DFT results

At the TPSS level, GaAlN2 (#156) (+1.5% isotropic strain within the (0001) plane) shows a calculated smallest direct gap of 2.532 eV.
According to GW (G0W0 from PBE), CdI2-type tin(IV) selenide (-0.75% strain applied along the [0001] axis) has a calculated smallest direct gap of 1.224 eV. As measured, unstrained SnSe2 (P-3m1) has a smallest direct gap of 1.62 eV (optical measurement).